Task: estimate the PBE+D3(BJ) result for GaAlSb2 (P-4m2, No. 115).
Answer: mean atomic volume 29 Å³ per atom

Q: What does DFT-PBE give for Ti2CN (R-3m, No. 166) (-1.2% uniaxial strain along [1-100])?
A: The mean atomic volume is 10 Å³ per atom.

Q: What does DFT-PBE give for Al2NP (P-4m2, No. 115)?
A: The mean atomic volume is 15 Å³ per atom.

Q: What does PBE+U give for EuRhIn (Pnma, No. 62)?
A: The mean atomic volume is 24 Å³ per atom.

Task: estimate the DFT-r2SCAN result for MgAl2SnO6 (R32, No. 155).
Answer: mean atomic volume 10 Å³ per atom

As measured, Ag2PdO2 (Immm) has a volume of 13.56 Å³/atom (diffraction).
Q: What does optB88-vdW give for Ag2PdO2 (Immm, No. 71)?
A: The mean atomic volume is 14 Å³ per atom.

Q: What does DFT (LDA) give for Mn2ZrTiO6 (R3, No. 146)?
A: The mean atomic volume is 11 Å³ per atom.

Q: What does PET-MAD-S 1.6 (machine-learned potential) give for Ag4Br3Cl (Pm-3m)?
A: The mean atomic volume is 24 Å³ per atom.

Q: What does DFT-PBE give for ZrTiGe2 (Pmma, No. 51) (-2% biaxial strain in the (001) plane)?
A: The mean atomic volume is 17 Å³ per atom.

Measurements on unstrained InAs (F-43m) find a volume of 27.79 Å³/atom (diffraction).
Task: estimate the SevenNet-l3i5 (machine-learned potential) result for wurtzite InAs (P63mc) (+2.4% biaxial strain in the (11-20) plane).
Answer: mean atomic volume 30 Å³ per atom

Task: estimate the DFT-PBEsol result for La3Ag (P6_3/mmc, No. 194).
Answer: mean atomic volume 29 Å³ per atom

Task: estimate the GFN1-xTB (tight binding) result for Ga3PAs2 (Imm2, No. 44) (-2.25% uniaxial strain along [001]).
Answer: mean atomic volume 23 Å³ per atom

Q: What does PET-OMat-S (machine-learned potential) give for FePt2Ni9 (Cmmm, No. 65)?
A: The mean atomic volume is 12 Å³ per atom.

Task: estimate the DFT-PBE result for CdSiCS (P3m1) (-0.5% uniaxial strain along [0001]).
Answer: mean atomic volume 16 Å³ per atom

Task: estimate the r²SCAN+D3(BJ)-ATM result for SbGaSe2Te (R3m, No. 160).
Answer: mean atomic volume 26 Å³ per atom

Q: What does PET-MAD-S 1.6 (machine-learned potential) give for Zr3N4 (I-43d, No. 220)?
A: The mean atomic volume is 16 Å³ per atom.